Simulation summary

According to HISS, BaAl2Te4 in P4/nbm has an atomic volume of 35.5 A^3/atom. Experiment gives it a volume of 34.77 Å³/atom (diffraction).

At the HSEsol level, cubic ZnS shows a calculated energy band gap of 3.23 eV. Measurements on it find a band gap of 3.68 eV (cubic, 298 K).

According to DFT (r2SCAN), fluorite-type LuH2 in Fm-3m ([001]–[110] shear strain: +4.5%) has a calculated energy band gap of 0.00 eV. When unstrained LuH2 (Fm-3m) is measured, the band gap is 0 eV (a metal, no gap).

At the DFT (PBEsol) level, Cr3ReFe2Al2 in Fmmm shows a mean bond length at the Re site for 14-fold coordination of 2.651 Å.

At the hybrid DFT (HSE06) level, SnPbTi2O6 in I4mm (remark: doubtful) shows an electron effective mass of 1.05 m_0.

According to DFT (PBEsol), BaSc2La in P4/mmm has a heat of formation of 0.23 eV per atom.

At the PET-OMAD-S (machine-learned potential) level, CaCu2Al in R-3m shows a bulk modulus of 55 GPa.

According to DFT (PBEsol), ZnAl2HfN4 in I-42m has a Voigt–Reuss–Hill shear modulus of 72.75 GPa, a Young's modulus E in the Hill approximation of 192.1 GPa, a C11 of 225.9 GPa, a C12 of 147.7 GPa and a C13 of 148.8 GPa.

At the N12 level, RbAgO2 in Pmmm (on the lattice of KAgO2) (remark: without LO-TO splitting) shows a highest-frequency Γ mode without LO–TO splitting of 582 cm-1.

At the DFT (r2SCAN) level, Mn in R-3m shows a lowest ω_opt(Γ) (< 0 if imaginary) of 115.9 cm-1.

According to DFT (r2SCAN), K2CdSnS4 in I-4 (at a pressure of 2 GPa) has an atomic volume of 26.7 A^3/atom.

According to DFT (PBEsol), ScAl3Ga2N6 in P3m1 (remark: without LO-TO splitting) has a highest-frequency Γ mode without LO–TO splitting of 804 cm-1.

At the SOGGA level, YLu3Zr2P6 in Amm2 (+1.5% equibiaxial strain in (010), other strain components zero) shows a calculated energy band gap of 0.00 eV.

At the PBEsol+DMFT level, TiCo2Al2 in I4/mmm (at a pressure of 6 GPa) shows a largest persistent d-electron local moment in the paramagnet of 0.528 μB, a maximum instantaneous local moment of a d shell of 1.659 μB and a m*/m_band of 1.812.

According to DFT (r2SCAN), ScWN3 in Ama2 has a heat of formation of -1.09 eV per atom.

At the PET-OMat-S (machine-learned potential) level, NiAgIn4 in P4/mmm (remark: without LO-TO splitting) shows a highest-frequency Γ mode without LO–TO splitting of 172 cm-1.